Hf2TiRh9 (P-3m1) | GAM | electronic density of states near the Fermi level (within about 0.4 eV) 1.020 states/eV per atom
Ba (Im-3m), +3% biaxial strain in the (001) plane | PET-OMat-S (machine-learned potential) | volume per atom 65.2 Å³ per atom; vs experiment: unstrained Ba (Im-3m): volume 62.50 Å³/atom (5 K, diffraction)